{"compound": "AgLiN2O4", "space_group": "Cm, #8", "method": "PBE+D3(BJ)", "remark": "doubtful", "electron effective mass [m_e]": 3.70}
{"compound": "Mo4S3Se4Te", "space_group": "Cm, #8", "method": "GFN1-xTB (tight binding)", "remark": "doubtful", "hole mass (harmonic mean over directions) [m_e]": 1.914}
{"compound": "GeO4Sn", "system": "nanosheet, uniaxial strain εxx = +0.8%, x ∥ shortest lattice vector", "method": "DFT-PBEsol", "lattice constant a [Å]": 3.055, "lattice constant b [Å]": 5.248, "mean distance to the nearest neighbour [Å]": 1.964, "height between the outermost atoms [Å]": 1.987, "shortest distance from Sn to its first shell of neighbours [Å]": 2.070, "longest distance from Sn to its first shell of neighbours [Å]": 2.083}
{"compound": "R-Nb2O5", "space_group": "C2/m, #12", "system": "+0.5% axial strain in the [010] direction", "method": "DFT-PBEsol", "energy relative to the unstrained cell [meV/atom]": 0.243, "uniaxial stress, positive in tension [GPa]": 1.164}
{"compound": "PtS2Se2Sn", "system": "nanosheet, ΔL/L0 = +2% along the in-plane direction orthogonal to a shortest lattice vector, other dimensions clamped", "method": "PBE0@PBE", "remark": "doubtful", "electron affinity [eV]": 4.0}
{"compound": "Cu5Ta3", "space_group": "P-6m2, #187", "method": "DFT-PBEsol", "formation energy [eV/atom]": 0.4}
{"compound": "Mg3NAs", "space_group": "Pnma", "method": "PET-OMat-S (machine-learned potential)", "volume [Å³/atom]": 15}
{"compound": "alpha-N2SZr2", "system": "(11-20) plane strained biaxially by +1.2%", "method": "PET-OMat-S+D3(BJ) (machine-learned potential)", "remark": "without LO-TO splitting", "highest zone-center phonon [cm-1]": 584}
{"compound": "Co2LaSi", "space_group": "R-3m, #166", "method": "DFT-PBE", "formation energy [eV/atom]": -0.4}
{"compound": "AgCl6Cs2In double perovskite", "measured": "volume 28.68 Å³/atom (213 K, diffraction)", "method": "DFT-PBEsol", "volume [Å³/atom]": 28}
{"compound": "CuMg4Se5", "space_group": "I4/mmm, #139", "method": "DFT-PBEsol", "calculated band gap [eV]": 0.0}
{"compound": "AlIn3N4", "space_group": "Pm-3m", "system": "on the lattice of ScIn3N4", "method": "PET-OMAD-S (machine-learned potential)", "longitudinal speed of sound in a polycrystal [km/s]": 6.256, "transverse speed of sound in a polycrystal [km/s]": 3.644, "elastic Debye temperature [K]": 521.8}
{"compound": "GeSiV", "space_group": "F222, #22", "system": "(010) plane strained biaxially by +0.8%", "method": "DFT-PBE", "volume [Å³/atom]": 14}
{"compound": "Ga2Hf3W3", "space_group": "R32, #155", "method": "DFT-PBE", "density of states within about 0.2 eV of the Fermi level [states/eV per atom]": 1.050}
{"compound": "Al3As2GaSb2", "space_group": "Amm2, #38", "method": "DFT-PBEsol", "bulk modulus [GPa]": 61}
{"compound": "Ge3HfO8", "space_group": "Immm, #71", "system": "-0.75% axial strain in the [010] direction", "method": "DFT-PBEsol", "hole mass (harmonic mean over directions) [m_e]": 1.511, "energy relative to the unstrained cell [meV/atom]": 0.712, "uniaxial stress, positive in tension [GPa]": -2.571}
{"compound": "HNaO4SiZn", "space_group": "P212121, #19", "system": "(100) plane strained biaxially by +2.25%", "method": "DFT-PBEsol", "calculated band gap [eV]": 3.4}
{"compound": "S2Sn", "system": "nanosheet, uniaxial strain εxx = +0.8%, x ∥ shortest lattice vector", "method": "HSE06@PBE", "ionization potential [eV]": 7.4}
{"compound": "Bi2Cr2Al2O9", "space_group": "Pbam", "method": "PBE+U", "lattice constant a [Å]": 7.951, "lattice constant b [Å]": 8.380, "lattice constant c [Å]": 5.930}
{"compound": "tetrataenite (FeNi)", "measured": "Fe0.5Ni0.5 (alloy, Fm-3m): saturation moment per atom 1.69 μB (experimental value quoted from Swartzendruber et al.)", "method": "DFT-PBEsol", "magnetic moment [μB/atom]": 1.6}
{"compound": "BrGeI", "system": "nanosheet, biaxially strained in plane by +1.5%", "method": "DFT-PBE", "energy relative to the unstrained cell [meV/atom]": 2.153, "mean in-plane stress, positive in tension [N/m]": 0.432}
{"compound": "F3MgNa", "space_group": "Pnma, #62", "measured": "volume 11.29 Å³/atom (300 K, diffraction)", "method": "PBEsol+D3", "volume [Å³/atom]": 11}
{"compound": "C7Hf3Nb2Ti2", "space_group": "Imm2, #44", "system": "at a pressure of 5 GPa", "method": "DFT-PBE", "density of states within about 0.4 eV of the Fermi level [states/eV per atom]": 0.239}
{"compound": "MoS2Te2W", "space_group": "Cm, #8", "system": "(100) plane strained biaxially by +1.5%", "method": "PET-OMAD-S+D3(BJ) (machine-learned potential)", "volume [Å³/atom]": 20}